DFT results

At the HSEsol level, Cd2SeTe (R3m) shows a calculated minimum direct band gap of 0.965 eV. At the PBE level, a sheet of SnPtSe4 (+2.4% uniaxial strain in its plane, at right angles to a shortest lattice vector, other dimensions held) shows an E_strained − E_unstrained of 4.903 meV atom⁻¹ and a σ2D (uniaxial, tensile positive) of 1.555 N/m. At the PBEsol level, Na4Zn4AsP3 (P-43m) (remark: doubtful: the gap is so narrow that the bands may be inverted) shows a direction-averaged hole mass mh (harmonic mean) of 0.061 m_e. At the MEAM (force field) level, alpha-Co ((0001) plane strained biaxially by +1.6%) shows an average volume per atom of 11.3 A^3/atom. In experiments on unstrained Co (P63/mmc), the volume is 11.08 Å³/atom (diffraction). According to SevenNet-l3i5+D3(BJ) (machine-learned potential), ZnSnO2 (#99) (at p = 2 GPa) has an average volume per atom of 15.2 A^3/atom. At the PBE+D3(BJ) level, ordered GaSe0.5S0.5 (#187) shows a mean nearest-neighbour (NN) spacing of 2.417 Å, a unit cell dimension a of 3.694 Å and a ⟨dNN⟩ (Ga site, 4-fold coordination) of 2.428 Å. According to MACE-MPA-0 (machine-learned potential), Mg2CdZnO4 (#123) ((110) plane strained biaxially by +2%) has an average volume per atom of 11.3 A^3/atom. According to HSE06, BaTiO3 (Amm2) (+1.5% uniaxial strain along [100]) has a calculated energy band gap of 3.64 eV. Measurements on unstrained BaTiO3 (tetragonal, P4mm) find a band gap of 3.26 eV (298 K).